Computed values

orthorhombic magnesium germanium nitride / LDA / calculated electronic band gap: 3.0 eV; vs expt.: MgGeN2 (Pna21): band gap 4.28 eV (film, optical transmittance)
ScBi2AlO6 (Imm2) / PBEsol / calculated lowest direct bandgap: 2.063 eV
delafossite InCuO2 (No. 166), 1.5 GPa / mBJ / calculated lowest direct bandgap: 1.656 eV
Pb2Si4C3Ge3 (P3m1) / rev-vdW-DF2 / average volume per atom: 18 A^3/atom
WSO6 (No. 99) / PW91 / lowest optical-branch frequency at the BZ center (negative for an imaginary mode): -188.9 cm-1
NbMoN2 (Pmm2), -3.6% biaxial strain in the (001) plane / LDA (VWN)+SOC / N(E) within ~0.2 eV of E_F: 0.359 states/eV per atom
YNi2B2Si (I4/mmm) / PBEsol / average volume per atom: 13 A^3/atom
Co2PdSi6 (No. 164) / PET-OMat-S (machine-learned potential) / C44: 55.58 GPa
CsRb3I2Br2 (No. 139) / PBE (remark: doubtful) / harmonic mean of the directional hole effective masses: 1.201 mₑ
HfSe2 (hafnium diselenide) (No. 194), 2 GPa / PBE+D3(BJ) / density: 8.085 g/cm³ / average nearest-neighbour interatomic distance: 2.672 Å / min. NN distance for Hf: 2.672 Å; vs expt.: HfSe2 (P-3m1) at ambient pressure: density 7.46 g/cm³
TiMoCN (No. 156), uniaxial [0001] strain of +0.5% / PBE / average volume per atom: 10 A^3/atom
Au2MgGeS4 (No. 121) / PBEsol / average volume per atom: 22 A^3/atom
CePd2Ga2 (No. 129), (110)-plane biaxial strain: -1.5% / PBEsol / spin polarization around the Fermi energy: 46.39 % / largest on-site spin moment: 0.583 μB / total energy per atom referenced to zero strain: 1.363 meV/atom / mean biaxial stress (tension positive): -0.574 GPa
Ba3Hf2Te7 (No. 139) / PBE / calculated electronic band gap: 0.0 eV
LiTaO3 (lithium tantalate) (No. 221) / HSE06@PBE / calculated electronic band gap: 4.1 eV; vs expt.: LiTaO3 (R3c): band gap 4.8 eV
InGaS2, 2D slab / TPSS (remark: doubtful) / electron affinity: 4.2 eV